{"formula": "zinc-blende InP", "sg": "F-43m", "case": "-1.5% biaxial strain in the (001) plane", "xc": "PET-OMat-S+D3(BJ) (machine-learned potential)", "mean lattice thermal conductivity at 300 K [W/(m K)]": 64.01, "lattice thermal conductivity across the c axis at 300 K [W/(m K)]": 61.34, "lattice thermal conductivity along the c axis at 300 K [W/(m K)]": 69.34, "mean lattice thermal conductivity at 300 K with a single isotope of each element [W/(m K)]": 64.63, "measured": "unstrained InP (cubic, F-43m): thermal conductivity 70 W/(m K); unstrained InP (zincblende, F-43m): thermal conductivity 70 W/(m K) (298 K), thermal conductivity 0.7 W/(cm K) (300 K)"}
{"formula": "trigonal C1 Si1", "sg": "P3m1", "xc": "PET-OMAD-S (machine-learned potential)", "mean lattice thermal conductivity at 300 K [W/(m K)]": 303.0, "lattice thermal conductivity across the c axis at 300 K [W/(m K)]": 344.6, "lattice thermal conductivity along the c axis at 300 K [W/(m K)]": 220.0, "mean lattice thermal conductivity at 300 K with a single isotope of each element [W/(m K)]": 339.9, "measured": "C1 Si1 (4H, P63mc): thermal conductivity 345 W/(m K) (single crystal, along c, 300 K, semi-insulating); C1 Si1 (hexagonal (listed as wurtzite), P63mc): thermal conductivity 4.9 W/(cm K); C1 Si1 (hexagonal α, P63mc): thermal conductivity 490 W/(m K) (single crystal, in the basal plane, 298 K)"}
{"formula": "cubic Al1 B3 N4", "sg": "P-43m", "xc": "PBEsol", "mean lattice thermal conductivity at 300 K [W/(m K)]": 138.9, "mean lattice thermal conductivity at 300 K with a single isotope of each element [W/(m K)]": 146.6}
{"formula": "zinc-blende BeS", "sg": "F-43m", "xc": "PET-OMAD-S (machine-learned potential)", "mean lattice thermal conductivity at 300 K [W/(m K)]": 205.3, "mean lattice thermal conductivity at 300 K with a single isotope of each element [W/(m K)]": 227.8}
{"formula": "B3 BeSe", "xc": "PBEsol", "mean lattice thermal conductivity at 300 K [W/(m K)]": 109.9, "mean lattice thermal conductivity at 300 K with a single isotope of each element [W/(m K)]": 263.1}
{"formula": "cubic Li2 Na1 Sb1", "sg": "Fm-3m", "xc": "PET-MAD-S 1.6+D3(BJ) (machine-learned potential)", "mean lattice thermal conductivity at 300 K [W/(m K)]": 6.274, "mean lattice thermal conductivity at 300 K with a single isotope of each element [W/(m K)]": 6.628}
{"formula": "As1 Ga1", "case": "+3% strain applied along the [001] axis", "xc": "PET-OMAD-S+D3(BJ) (machine-learned potential)", "mean lattice thermal conductivity at 300 K [W/(m K)]": 33.06, "lattice thermal conductivity across the c axis at 300 K [W/(m K)]": 32.43, "lattice thermal conductivity along the c axis at 300 K [W/(m K)]": 34.33, "mean lattice thermal conductivity at 300 K with a single isotope of each element [W/(m K)]": 33.68, "measured": "As1 Ga1 (F-43m): thermal conductivity 0.45 W/(cm K) (n-type); unstrained As1 Ga1 (F-43m): thermal conductivity 46 W/(m K) (typical value)"}
{"formula": "fluorite-type SrCl2", "sg": "Fm-3m", "xc": "PET-MAD-S 1.6 (machine-learned potential)", "mean lattice thermal conductivity at 300 K [W/(m K)]": 2.640, "mean lattice thermal conductivity at 300 K with a single isotope of each element [W/(m K)]": 2.658, "measured": "thermal conductivity 2.3 W/(m K) (300 K)"}
{"formula": "tetragonal Mg1 S3 Zn2", "sg": "I-4m2", "xc": "PET-OMat-S (machine-learned potential)", "mean lattice thermal conductivity at 300 K [W/(m K)]": 14.01, "lattice thermal conductivity across the c axis at 300 K [W/(m K)]": 15.39, "mean lattice thermal conductivity at 300 K with a single isotope of each element [W/(m K)]": 14.51}
{"formula": "cubic Mg2 Si1", "sg": "Fm-3m", "xc": "PET-MAD-S 1.6 (machine-learned potential)", "mean lattice thermal conductivity at 300 K [W/(m K)]": 11.32, "mean lattice thermal conductivity at 300 K with a single isotope of each element [W/(m K)]": 12.19, "measured": "thermal conductivity 7.9 W/(m K) (300 K)"}
{"formula": "trigonal As2 Mg2 Sr1", "sg": "P-3m1", "xc": "PET-OMat-S (machine-learned potential)", "mean lattice thermal conductivity at 300 K [W/(m K)]": 5.721, "lattice thermal conductivity across the c axis at 300 K [W/(m K)]": 5.903, "lattice thermal conductivity along the c axis at 300 K [W/(m K)]": 5.358, "mean lattice thermal conductivity at 300 K with a single isotope of each element [W/(m K)]": 5.779}
{"formula": "Mg2SiO4", "sg": "Fd-3m", "case": "+0.8% biaxial strain in the (001) plane", "xc": "PET-MAD-S 1.6 (machine-learned potential)", "mean lattice thermal conductivity at 300 K [W/(m K)]": 25.42, "lattice thermal conductivity across the c axis at 300 K [W/(m K)]": 24.58, "lattice thermal conductivity along the c axis at 300 K [W/(m K)]": 27.10, "mean lattice thermal conductivity at 300 K with a single isotope of each element [W/(m K)]": 26.09, "measured": "unstrained Mg2SiO4 (forsterite, Pnma): thermal conductivity 3 W/(m K) (ceramic, approximate typical value), thermal conductivity 5.13 W/(m K) (295 K), thermal conductivity 3.3 W/(m K) (ceramic)"}
{"formula": "tetragonal Al2 As1 Sb1", "sg": "P-4m2", "case": "+1.2% strain applied along the [001] axis", "xc": "PET-OMat-S (machine-learned potential)", "mean lattice thermal conductivity at 300 K [W/(m K)]": 37.34, "lattice thermal conductivity across the c axis at 300 K [W/(m K)]": 39.11, "lattice thermal conductivity along the c axis at 300 K [W/(m K)]": 33.80, "mean lattice thermal conductivity at 300 K with a single isotope of each element [W/(m K)]": 37.99}
{"formula": "Ga1 N1", "case": "biaxially strained by -0.75% in the (0001) plane", "xc": "PET-MAD-S 1.6 (machine-learned potential)", "mean lattice thermal conductivity at 300 K [W/(m K)]": 222.7, "lattice thermal conductivity across the c axis at 300 K [W/(m K)]": 224.6, "lattice thermal conductivity along the c axis at 300 K [W/(m K)]": 219.1, "mean lattice thermal conductivity at 300 K with a single isotope of each element [W/(m K)]": 303.3, "measured": "Ga1 N1 (P63mc): thermal conductivity 2 W/(cm K), or 200 W/(m K) (single crystal, 1e+18 carriers per cm³, in the basal plane, 298 K, n-type, laser flash), thermal conductivity 2 W/(cm K) (single crystal, 1e+18 carriers per cm³, along c, 298 K, n-type, laser flash); unstrained Ga1 N1 (P63mc): thermal conductivity 210 W/(m K) (300 K)"}
{"formula": "hexagonal La2O2S", "sg": "P-3m1", "case": "pressure: 8 GPa", "xc": "PET-OMat-S+D3(BJ) (machine-learned potential)", "mean lattice thermal conductivity at 300 K [W/(m K)]": 20.06, "lattice thermal conductivity across the c axis at 300 K [W/(m K)]": 21.47, "lattice thermal conductivity along the c axis at 300 K [W/(m K)]": 17.23, "mean lattice thermal conductivity at 300 K with a single isotope of each element [W/(m K)]": 20.09, "measured": "La2O2S (hexagonal, P-3m1) at ambient pressure: thermal conductivity 0.05 W/(cm K) (single crystal)"}
{"formula": "zinc-blende AlP", "sg": "F-43m", "case": "at 6 GPa", "xc": "PET-MAD-S 1.6 (machine-learned potential)", "mean lattice thermal conductivity at 300 K [W/(m K)]": 135.5, "mean lattice thermal conductivity at 300 K with a single isotope of each element [W/(m K)]": 135.5, "measured": "AlP (F-43m) at ambient pressure: thermal conductivity 0.9 W/(cm K) (300 K)"}
{"formula": "trigonal Al2 As2 Ga1 P1", "sg": "P3m1", "xc": "PET-OMat-S (machine-learned potential)", "mean lattice thermal conductivity at 300 K [W/(m K)]": 29.91, "lattice thermal conductivity across the c axis at 300 K [W/(m K)]": 33.87, "lattice thermal conductivity along the c axis at 300 K [W/(m K)]": 21.98, "mean lattice thermal conductivity at 300 K with a single isotope of each element [W/(m K)]": 30.23}
{"formula": "anatase TiO2", "xc": "PET-OMat-S (machine-learned potential)", "mean lattice thermal conductivity at 300 K [W/(m K)]": 7.468, "lattice thermal conductivity across the c axis at 300 K [W/(m K)]": 9.044, "lattice thermal conductivity along the c axis at 300 K [W/(m K)]": 4.315, "mean lattice thermal conductivity at 300 K with a single isotope of each element [W/(m K)]": 7.484, "measured": "TiO2 (I41/amd): thermal conductivity 13.9 W/(m K) (film, 345 nm, in the basal plane, 295 K, beam-offset time-domain thermoreflectance), thermal conductivity 4.3 W/(m K) (film, 345 nm, along c, 295 K, time-domain thermoreflectance); TiO2 (anatase, I41/amd): thermal conductivity 5.7 W/(m K) (300 nm polycrystalline sputtered film, through-thickness, electrical conductivity below 3 S/m, pulsed light heating thermoreflectance)"}
{"formula": "Ga1 P1", "xc": "PBEsol", "mean lattice thermal conductivity at 300 K [W/(m K)]": 102.7, "mean lattice thermal conductivity at 300 K with a single isotope of each element [W/(m K)]": 115.0, "measured": "thermal conductivity 77 W/(m K) (300 K, handbook value)"}
{"formula": "beta-Si3N4", "sg": "P63/m", "case": "started as P63", "xc": "PET-OMat-S (machine-learned potential)", "mean lattice thermal conductivity at 300 K [W/(m K)]": 151.5, "lattice thermal conductivity across the c axis at 300 K [W/(m K)]": 103.2, "lattice thermal conductivity along the c axis at 300 K [W/(m K)]": 248.2, "mean lattice thermal conductivity at 300 K with a single isotope of each element [W/(m K)]": 158.3, "measured": "thermal conductivity 30 W/(m K) (ceramic, hot-pressed with sintering aids), thermal conductivity 69 W/(m K) (in the basal plane, 300 K), thermal conductivity 180 W/(m K) (along c, 300 K)"}
{"formula": "MgB2SnO6", "sg": "R-3", "xc": "PET-OMAD-S (machine-learned potential)", "mean lattice thermal conductivity at 300 K [W/(m K)]": 14.73, "lattice thermal conductivity across the c axis at 300 K [W/(m K)]": 16.07, "lattice thermal conductivity along the c axis at 300 K [W/(m K)]": 12.06, "mean lattice thermal conductivity at 300 K with a single isotope of each element [W/(m K)]": 15.38}
{"formula": "zinc-blende BP", "sg": "F-43m", "xc": "PBEsol", "mean lattice thermal conductivity at 300 K [W/(m K)]": 505.3, "mean lattice thermal conductivity at 300 K with a single isotope of each element [W/(m K)]": 565.4, "measured": "thermal conductivity 4.6 W/(cm K) (zincblende)"}
{"formula": "cubic CaF2", "case": "biaxially strained by -1.5% in the (001) plane", "xc": "PET-OMat-S (machine-learned potential)", "mean lattice thermal conductivity at 300 K [W/(m K)]": 8.497, "lattice thermal conductivity across the c axis at 300 K [W/(m K)]": 8.227, "lattice thermal conductivity along the c axis at 300 K [W/(m K)]": 9.038, "mean lattice thermal conductivity at 300 K with a single isotope of each element [W/(m K)]": 8.536, "measured": "unstrained CaF2 (Fm-3m): thermal conductivity 9.7 W/(m K), thermal conductivity 10 W/(m K) (300 K), thermal conductivity 9.71 W/(m K) (298 K)"}
{"formula": "rhombohedral Al1 Ga1 O3", "sg": "R3m", "xc": "rev-vdW-DF2", "remark": "doubtful", "mean lattice thermal conductivity at 300 K [W/(m K)]": 6.687, "lattice thermal conductivity across the c axis at 300 K [W/(m K)]": 7.738, "lattice thermal conductivity along the c axis at 300 K [W/(m K)]": 4.587, "mean lattice thermal conductivity at 300 K with a single isotope of each element [W/(m K)]": 6.706}